According to SevenNet-0 (machine-learned potential), wurtzite silicon carbide (-1.5% [0001] uniaxial strain) has a volume per atom of 10.4 Å³/atom. In experiments on unstrained SiC (P63mc), the volume is 10.34 Å³/atom (diffraction).

According to LDA, CaAu₂Se₂ (P-3m1) has a volume per atom of 22.5 Å³/atom.

According to MACE-MPA-0 (machine-learned potential), La₄CuAu₂Ge (Pmm2) has a volume per atom of 27.4 Å³/atom.

At the vdW-DF2 level, chalcopyrite CuBS₂ shows a volume per atom of 15.3 Å³/atom.

According to WC, D022 TaPd₃ (+1.5% (001) biaxial strain) has a volume per atom of 15.3 Å³/atom. When unstrained TaPd3 (I4/mmm) is measured, the volume is 15.01 Å³/atom (diffraction).

According to HISS, RhCu₂In (I-4m2) has a volume per atom of 14.3 Å³/atom.

According to PBEsol, Ca₂Pb₃O₈ (C2/m) has a volume per atom of 15.2 Å³/atom.

At the HSE06 level, Ca₄AuCu (I422) (-2% (001) biaxial strain) shows a volume per atom of 29.3 Å³/atom.

At the PBEsol level, LaTaO₄ (lanthanum tantalate) (C2/c) shows a volume per atom of 13.5 Å³/atom. Experiment gives LaTaO4 (Cmc21) a volume of 13.63 Å³/atom (diffraction).

According to r2SCAN-L, ordered Ba₀.₅Sr₀.₅ (Fd-3m) has a volume per atom of 58.6 Å³/atom.

According to N12, Ag₂ZnO₄ (I4₁/a) has a volume per atom of 11.5 Å³/atom.

According to r2SCAN+D3(BJ)-ATM, KP3 (I4/mcm) has a volume per atom of 29.7 Å³/atom.

According to r2SCAN, Ti5Pb (Cmmm) has a volume per atom of 18.2 Å³/atom.

According to r2SCAN+D3(BJ), RbHS (rubidium hydrosulfide) (Cmcm) (+2% (001) biaxial strain) has a volume per atom of 25.7 Å³/atom.

At the PBEsol level, MoAl (Fd-3m) shows a volume per atom of 14.7 Å³/atom.

According to r2SCAN+D4, Bi₂SSe₂ (R-3m) has a volume per atom of 28.2 Å³/atom.

According to vdW-DF-cx, CdCu2SnTe3Se (Cm) has a volume per atom of 28.6 Å³/atom.

At the PBEsol level, ordered PbHf₀.₅Zr₀.₅O₃ (Imm2) shows a volume per atom of 15.1 Å³/atom.

According to r2SCAN, LaPtSi (I4₁md) (-1% (001) biaxial strain) has a volume per atom of 22.0 Å³/atom.

At the HSE06 level, CsPbBr₃ (cesium lead bromide) (R-3c) shows a volume per atom of 41.5 Å³/atom. When CsPbBr3 (Pnma) is measured, the volume is 39.83 Å³/atom (diffraction).

At the LDA level, ScIn2GaN4 (Pmm2) shows a volume per atom of 11.2 Å³/atom.

According to mBEEF, Sc₃RhGa₂ (P4/mmm) (remark: doubtful: the cell isn't fully relaxed) has a volume per atom of 18.0 Å³/atom.

At the HSE06 level, Sn9C (R3m) shows a volume per atom of 31.3 Å³/atom.

At the PBEsol level, K₅AuO₂Te (P4/mmm) shows a volume per atom of 29.2 Å³/atom.